First-principles data

At the r2SCAN+rVV10 level, ordered KTe0.5Se1.5 (P2_1/c) shows a density ρ of 3.55 g/cm^3, a formation energy ΔEcp relative to the most competing phases of 8 meV atom⁻¹ and a cohesive energy Ec of 2.91 eV per atom.

Experimentally, Nb3B4 (Immm) has a work function of 3.88 eV (extrapolated to 0 K from linear high-temperature dependence). At the r2SCAN meta-GGA level, Nb3B4 (114) (Immm) shows an electron work function of 3.80 eV.

At the r2SCAN+rVV10 level, Ba2NbO4 (I4/mmm) shows a shear modulus of elasticity of 57 GPa and an E-modulus of 149 GPa.

At the r2SCAN meta-GGA level, Y4Pd12P (Im-3m) shows a net spin moment of 0.00 μ_B/atom.

According to r2SCAN+U, Ni2Mn3O8 (C2/m) has a net spin moment of 0.38 μ_B/atom.

At the r2SCAN meta-GGA level, the (113) surface of Fe6AlGe (P4/mmm) shows a surface energy γ of 2.04 J/m^2.

As measured, K2NaInP2 (Ibam) has a volume of 27.34 Å³/atom (diffraction). According to r2SCAN meta-GGA, K2NaInP2 (Ibam) has a mean atomic volume of 27.4 Å³/atom.

According to r2SCAN meta-GGA, VCo47Ga16 (Fmm2) has a ΔEf of -0.02 eV per atom.

At the r2SCAN meta-GGA level, SrCaGe (Pnma) shows a ΔEf of -0.73 eV per atom.

According to r2SCAN+rVV10, against HSE06's band edges, sodium substituting for zinc (Na_Zn) in ordered Cd0.2Zn0.8Te (P3m1) (remark: with a trapped carrier that spread in a larger cell) has an EA − EV of 0.39 eV and a depth ΔE of the deepest defect level from the closer of Ec and Ev of 0.39 eV.

According to HSE06 with spin-orbit coupling, TlScZrSe5 (Cmcm) has a calculated bandgap of 1.18 eV.

At the r2SCAN meta-GGA level, Cs8Cd7In8WF48 (Cm) shows a ΔEf of -2.75 eV per atom.

At the r2SCAN meta-GGA level, ZrMnAl (Amm2) shows a bulk elastic modulus of 98 GPa.

At the r2SCAN meta-GGA level, MgIr4B4 (100) (P4_2/n) shows an electron work function of 4.52 eV.

At the r2SCAN meta-GGA level, Mo16CoNi31 (Fmm2) (remark: the magnetic order is undecided) shows a maximum local magnetic moment of 1.22 Bohr magnetons, a μ0M of 0.00 T, an absolute value of the spin polarization at EF of 0.00 % and an energy gain of the FM state over the most stable alternative spin configuration of -2 meV per magnetic atom.

According to HSE06 (on a learned potential's structures, which DFT didn't relax again where its forces were small, with any size correction from that potential's own relaxations, and in HSE06's lattice), monoclinic NdNbO4 has a 3D migration barrier of interstitial H (HSE06) of 0.762 eV.

According to r2SCAN meta-GGA, Mg5NbRh6 (010) (Cmmm) has a surface energy γ of 1.56 J/m^2.

At the r2SCAN meta-GGA level, Hf2Sb2H (20-1) (C2/m) shows a surface energy γ of 0.76 J/m^2.

At the r2SCAN meta-GGA level, LiCu2Sn (21-30) (P6_3/mmc) shows a surface energy γ of 0.97 J/m^2.

According to r2SCAN meta-GGA, tetragonal PbTiO3 (111) (P4mm) has a surface energy γ of 0.92 J/m^2.

According to r2SCAN meta-GGA, Ni24Ge8N (Pm-3m) (no spin) has a ΔEf of -0.19 eV per atom.

At the HSE06 hybrid DFT level, MnSbS3 (C2/m) shows a calculated lowest direct bandgap of 1.03 eV and a calculated Eg^SOC of 0.82 eV.

At the r2SCAN meta-GGA level, La4Os6O19 (I23) shows a bulk elastic modulus of 144 GPa.

At the r2SCAN+rVV10 level, Ag8Hg3Sn4WSe16 (-111) (P1) shows a surface energy γ of 0.26 J/m^2.

According to r2SCAN meta-GGA, Au8Ga (Immm) has a density ρ of 17.50 g/cm^3, a formation energy ΔEcp relative to the most competing phases of 35 meV atom⁻¹, a cohesive energy Ec of 3.37 eV per atom and a Fermi-level density of states of 0.29 per eV per atom.

At the r2SCAN meta-GGA level, Sc4Ni3Ru (110) (P4/mmm) (no spin) shows an electron work function of 3.79 eV.

At the r2SCAN meta-GGA level, V2WRe (211) (Fm-3m) shows an electron work function of 4.19 eV.

According to HSE06 hybrid DFT, AlAsSe3 (Cmc2_1) has a calculated bandgap of 1.43 eV.

At the r2SCAN+rVV10 level, Ag3PbS4 (I-42m) shows a shear modulus of elasticity of 10 GPa and an E-modulus of 30 GPa.

At the r2SCAN meta-GGA level, TaVNi (Amm2) shows a density ρ of 11.71 g/cm^3, a formation energy ΔEcp relative to the most competing phases of 12 meV atom⁻¹, a cohesive energy Ec of 5.98 eV per atom and a Fermi-level density of states of 0.86 per eV per atom.

According to r2SCAN meta-GGA, Nb2O2F3 (C2/c) has a bulk elastic modulus of 106 GPa.

At the HSE06 hybrid DFT level, MgIn2Te4 (I-4) shows a calculated lowest direct bandgap of 2.01 eV and a calculated Eg^SOC of 1.71 eV.